According to r²SCAN, a Cl2CsI(10-10) slab (space group R-3m) (5.4-Å-thick slab) has a theoretical smallest valence-to-conduction band gap at the same k-point of 2.408 eV.
At the r²SCAN level, the point defect V_Si^{×} (site 1 of 4) in C5MoSi4 (space group P3m1) (supercell size: 40 atoms) shows a mean outward relaxation of the nearest neighbours around the defect of 0.201 angstrom and a largest displacement magnitude among host-lattice atoms of 0.259 angstrom.
According to PBE+D3(BJ), a β-GaInO3(001) slab (11.8-Å-thick slab) (remark: doubtful: it includes the strain energy of another functional's geometry) has a surface formation energy of 1.61 J/m^2.
According to GGA-PBE, the (11-20) surface of PbSnSSe (space group P3m1) (4.1 Å film) has an ionization energy of 4.89 eV.
According to HSE06@PBE, the (111) surface of K2Te (space group Fm-3m) (19.0 Å film) has a theoretical bandgap energy of 2.75 eV.
At the r²SCAN level, ordered In0.8Ga0.2P (space group R3m) shows a theoretical bandgap energy of 0.74 eV. As measured, In0.8Ga0.2P (alloy, F-43m) has a band gap of 1.54 eV (single crystal, 300 K, direct, absorption).
At the GGA-PBEsol level, the point defect V_Se^{×} (site 2 of 2) in ordered CdSe0.5Te0.5 (space group P2) (24-atom simulation cell, with respect to the elemental phases) (remark: doubtful: it relaxed to a cell whose proportions differ from the given one's by over 8%) shows a formation energy E_f of 2.78 eV.
According to PBE+D3(BJ), a sheet of TiSnSe4 (space group P2/m) (2 layers) has an energy of cleavage of 0.43 J/m^2.
At the r²SCAN level, a FeB-type BMn(001) slab (space group Pnma) (6.1-Å-thick slab) (remark: doubtful) shows a work function φ of 4.60 eV.
According to GGA-PBE, HfGeO4 (space group Cmmm) has a volume of 11.3 Å3/atom. In experiments on HfGeO4 (I41/a), the volume is 10.34 Å³/atom (diffraction).
According to GGA-PBE, CuAg3In3Sn (space group Pmm2) has a heat of formation of 0.02 eV per atom.
At the GGA-PBEsol level, AgZn3 (space group Imm2) (remark: doubtful: the cell and its end members may not have kept one structure) shows a mixing enthalpy (reference states: Zn and Ag, both in space group P63/mmc) of -54.23 meV atom⁻¹.
According to GGA-PBE, a (10-10) film of ZrN (about 8 Å thick, with W for the outermost Zr) has an average nearest-neighbor distance of 2.186 angstrom, a geometric thickness (center to center of the outermost atoms) of 6.464 angstrom and a nearest-neighbor distance between a substituted site and the rest of the film of 2.111 angstrom.
According to PW91, Br substituting for Te (site 2 of 3) in In4GaTe5 (space group R-3m) (20% Br) has a DOS within ~0.4 eV of E_F of 0.345 states/eV per atom.
According to PET-OMAD-S+D3(BJ) (machine-learned potential), an ordered Mg0.75Zn0.25O(110) slab (space group P4/mmm) (6.4-Å-thick slab) has a surface formation energy of 1.38 J/m^2.
According to vdW-DF-cx, a fcc Ti(111) slab (4.7-Å-thick slab) (remark: doubtful: it includes the strain energy of another functional's geometry) has a surface formation energy of 2.03 J/m^2. As measured, Ti (phase not stated) has a mean surface energy of 1.7 J/m² (high temperature, printed temperature unit doubtful).